When CaSc2O4 (Pnma) is calculated with r2SCAN meta-GGA, the net spin moment is 0.00 μ_B/atom.
We ran HSE06+D3 on ThOSe (P4/nmm) and found that its calculated energy gap is 1.39 eV. As measured, it has a band gap of 1.65 eV (single crystal, single-crystal optical absorption).
We ran r2SCAN meta-GGA on the γ′-Pt3Al(111) surface and found that its specific surface energy is 1.78 J/m2.
When Sm2(CN2)3 (C2/m) is calculated with r2SCAN meta-GGA, the E_form is -0.91 eV atom⁻¹.
We ran r2SCAN meta-GGA on YCo2Ge2 (I4/mmm) and found that its B_0 is 123 GPa.
When Ag2MnSiSe4 (Pc) is calculated with r2SCAN meta-GGA, the E_form is -0.50 eV atom⁻¹.
We ran r2SCAN+rVV10 on TcIn (I4/mmm) and found that its B_0 is 138 GPa.
When Hf2MoTl (P4/mmm) is calculated with the Boltzmann equation for a metal (r2SCAN, scaled by Ziman's formula, with PBEsol's spin-orbit correction), the ρ_ph(77 K) from Ziman's formula (r2SCAN, with any SOC correction) is 6.72 μΩ cm.
When AgCd2InS4 (Cm) is calculated with Boltzmann equation in the hybrid HSE06, the ratio of coherences' conductivity κ_C to total lattice thermal conductivity at 300 K (Boltzmann equation, HSE06) is 4.21 %, the κ_L,max/κ_L,min at 300 K (HSE06, BTE) is 1.36, the lattice contribution to the thermal conductivity at 300 K, minimized over direction (Boltzmann equation, HSE06 hybrid functional) is 1.95 W/m-K, the mode-averaged phonon linewidth normalized by frequency at 300 K with the HSE06 hybrid functional is 2.4 % and the direction-averaged lattice thermal conductivity κ_lat at 300 K from the HSE06 phonon BTE is 2.22 W/m-K.
We ran HSE06 hybrid DFT on monoclinic HfO2 (P21/c) and found that its BTE-calculated κ_latt in the direction of easiest heat flow at 300 K (DFT-HSE06) is 13.23 W/m-K.
We ran r2SCAN meta-GGA on α-Ge3N4 and found that its volumetric mass density is 5.24 g/cm3, its formation energy ΔE_cp relative to the most competing phases is -155 meV atom⁻¹ and its energy of cohesion is 4.56 eV atom⁻¹. Measurements on it find a density of 5.25 g/cm³ (α).
When PrGa (Cmcm) is calculated with r2SCAN meta-GGA, the volumetric mass density is 6.48 g/cm3, the formation energy ΔE_cp relative to the most competing phases is -19 meV atom⁻¹ and the density of states at the Fermi energy is 0.81 per eV per atom.
We ran r2SCANh on TiMoN2 (P-6m2) (spin-restricted) and found that its mean atomic volume is 9.6 Å^3/atom.
We ran r2SCAN+U on Bi2FeO6 (P321) and found that its density of states at the Fermi energy is 0.05 per eV per atom.
We ran r2SCAN meta-GGA on Sr4V4O11 (C2) and found that its net spin moment is 0.00 μ_B/atom.
When Zn2GeTe4 (I-4) is calculated with r2SCAN meta-GGA, the mean atomic volume is 30.3 Å^3/atom.
We ran r2SCAN+DMFT at 600 K with a fixed double counting, paramagnetic, with an assumed rate for phonons on MnFeAl (P63/mmc) (double counting: fixed, bands: r2scan, kelvin: 600) and found that its DMFT-calculated dc resistivity in the PM phase at 600 K is 143 μΩ cm and its paramagnetic-state thermoelectric power at 600 K from dynamical mean-field theory is -10 μV K⁻¹.
We ran HSEsol on Mg2ZnTe3 (Cc) and found that its calculated E_g (direct) is 2.86 eV, its calculated band gap in the presence of spin-orbit coupling is 2.57 eV, its volumetric mass density is 4.39 g/cm3 and its formation energy ΔE_cp relative to the most competing phases is 12 meV atom⁻¹.
We ran r2SCAN+rVV10 on Na3SbO4 (P2/c) and found that its maximum directional lattice thermal conductivity at 300 K from the Boltzmann transport equation with r2SCAN is 4.75 W/m-K and its increase in lattice thermal conductivity on isotopic purification at 300 K (dispersion-corrected r2SCAN) is 0.13 %.
We ran PBEsol, with the gap widened to HSE06's on Sm2O2S (P-3m1) (remark: 4f levels left out) and found that its ion-clamped dielectric constant (E_g increased to the HSE06 value) is 4.7 and its static dielectric constant with the band gap corrected to the HSE06 value is 15.0.
When the TlTaO4(010) surface (P2/c) is calculated with r2SCAN meta-GGA, the ionization potential is 7.08 eV.
When Sc5O7 (C2/m) is calculated with r2SCAN meta-GGA, the volumetric mass density is 3.79 g/cm3, the formation energy ΔE_cp relative to the most competing phases is 66 meV atom⁻¹, the energy of cohesion is 7.02 eV atom⁻¹ and the density of states at the Fermi energy is 0.14 per eV per atom.
We ran r2SCAN+rVV10 on AgInSnSe4 (I-4) and found that its E_form is -0.47 eV atom⁻¹.
We ran r2SCAN meta-GGA on La2YIr (Pnma) and found that its net spin moment is 0.11 μ_B/atom.
We ran HSE06 hybrid DFT on Pb2PtO6 (P42/mnm) and found that its calculated E_g (direct) is 1.08 eV.
When Cu2GaBS4 (I-4) is calculated with HSE06 hybrid DFT, the calculated energy gap is 3.08 eV.
We ran Boltzmann equation in r2SCAN+U on SrCoGe2O6 (C2/c) and found that its proportion of κ_lat due to intermode phonon tunnelling at 300 K (Boltzmann transport, r²SCAN+U) is 8.44 % and its mean fractional phonon linewidth ⟨Γ/ω⟩ at T = 300 K from r²SCAN+U is 1.9 %.
We ran r2SCAN+rVV10 on Mg2Al2S5 (P-3m1) and found that its mean atomic volume is 19.9 Å^3/atom.
When HgCd2S3 (Cc) is calculated with AMSET without the carriers' screening of phonons (r2SCAN's bands fitted to HSE06's, with spin-orbit coupling), the POP share of the total hole scattering rate at 300 K (pure crystal) is 90 %, the AMSET peak σS² along the most favorable axis divided by σS² along the least favorable axis at equal p-type doping and 300 K is 1.0, the maximum p-type power factor along the best axis at 300 K from AMSET is 9.4 μW/(cm K²), the p-type conductivity at p = 10¹⁹ cm⁻³ and 300 K (AMSET) is 21 S/cm and the AMSET carrier mobility at a p-type doping level of 10¹⁹ cm⁻³ and T = 300 K is 13 cm2/V·s.
When ordered In0.2Ga0.8As (Imm2) is calculated with r2SCAN+rVV10, the mean atomic volume is 23.5 Å^3/atom.
When ScAg4 (I4/m) is calculated with r2SCAN meta-GGA, the volumetric mass density is 8.92 g/cm3, the energy of cohesion is 3.29 eV atom⁻¹ and the density of states at the Fermi energy is 0.36 per eV per atom.
When CeRu3B2 (P6/mmm) is calculated with r2SCAN meta-GGA, the shear modulus is 111 GPa and the Young's modulus of elasticity is 289 GPa.